{"formula": "ordered Mg0.25Zn0.75O", "sg": "I-42m", "case": "-0.75% isotropic strain within the (001) plane", "measured": "Mg0.25Zn0.75O (alloy, wurtzite, P63mc): band gap 3.8 eV (film, 300 K, optical absorption)", "xc": "HSE06@PBE", "computed bandgap [eV]": 2.99}
{"formula": "AlGaInP3", "sg": "P3m1", "xc": "LDA", "computed bandgap [eV]": 0.97}
{"formula": "BN (boron nitride)", "case": "atomically thin sheet", "xc": "GLLB-SC", "computed bandgap [eV]": 7.92}
{"formula": "MnFe4Ni11", "sg": "Cm", "case": "+1.2% biaxial strain in the (010) plane", "xc": "PBE", "computed bandgap [eV]": 0.00}
{"formula": "ScAsSe2Te", "sg": "R3m", "case": "constrained to the ScSbSe2Te lattice", "xc": "LDA", "computed bandgap [eV]": 0.79}
{"formula": "WMoS4", "sg": "P-6m2", "measured": "WMoS4 (alloy, P63/mmc): band gap 1.4 eV (photoluminescence at ambient conditions)", "xc": "PBEsol", "computed bandgap [eV]": 0.86}
{"formula": "C14 ScFe2", "sg": "P63/mmc", "case": "+2% biaxial strain in the (0001) plane", "xc": "LDA", "computed bandgap [eV]": 0.00}
{"formula": "InS (indium monosulfide)", "sg": "I4/mcm", "measured": "InS (Pnnm): band gap 1.9 eV (single crystal, 300 K, optical measurements)", "xc": "HSE06", "computed bandgap [eV]": 0.70}
{"formula": "ordered Si0.25Ge0.75O2", "sg": "Immm", "xc": "GW (G0W0@PBE)", "computed bandgap [eV]": 4.05}
{"formula": "SiC7", "sg": "P-43m", "xc": "PBE", "computed bandgap [eV]": 2.66}
{"formula": "TaSi3C2Ge2", "sg": "Pm", "xc": "SCAN", "computed bandgap [eV]": 0.00}
{"formula": "Hg2O (mercury(I) oxide)", "sg": "Pn-3m", "case": "at 2 GPa", "xc": "revTPSS", "computed bandgap [eV]": 0.00}
{"formula": "Hf4SSe6Te", "sg": "Pm", "case": "(001)-plane biaxial strain: +2.4%, cell clamped out of plane", "xc": "PBE+D3(BJ)", "computed bandgap [eV]": 0.00}
{"formula": "ordered Cd0.25Zn0.75Se", "sg": "P-43m", "case": "-0.8% isotropic strain within the (001) plane", "measured": "Cd0.25Zn0.75Se (alloy, F-43m): band gap 2.46 eV (film, 15 K, photoluminescence)", "xc": "HSE06@PBE", "computed bandgap [eV]": 2.03}
{"formula": "Zn2CdSe3", "sg": "P6_3mc", "case": "constrained to the CdZn2S3 lattice", "xc": "PBE0@PBE", "computed bandgap [eV]": 2.99}
{"formula": "TiSi2O6", "sg": "C2", "case": "+1% uniaxial strain along [010]", "xc": "PBEsol", "computed bandgap [eV]": 4.27}
{"formula": "SnC2O6", "sg": "C2", "case": "+2.25% shear, axes [001] and [010]", "xc": "HSE06@PBE", "computed bandgap [eV]": 4.62}
{"formula": "wurtzite GaSb", "sg": "P63mc", "case": "-1.5% uniaxial strain along [0001]", "measured": "GaSb (P63mc): band gap 0.84 eV (nanostructure, monochromated valence EELS onset)", "xc": "PBE", "computed bandgap [eV]": 0.00}
{"formula": "ZnPbNCl", "sg": "P3m1", "case": "-1.5% isotropic strain within the (0001) plane", "xc": "HSE06@PBE", "computed bandgap [eV]": 2.14}
{"formula": "InNiAg2Au", "sg": "R3m", "xc": "WC", "computed bandgap [eV]": 0.00}
{"formula": "Mg2PbZn3Te6", "sg": "P3m1", "xc": "GLLB-SC", "computed bandgap [eV]": 2.07}
{"formula": "Cd2SSe", "case": "sheet", "xc": "PBE0@PBE", "computed bandgap [eV]": 1.66}
{"formula": "ordered Sn0.75Ge0.25O", "sg": "Cm", "xc": "HSE06@PBE", "computed bandgap [eV]": 0.97}
{"formula": "GaInTe3", "sg": "Cc", "xc": "PBE", "computed bandgap [eV]": 0.76}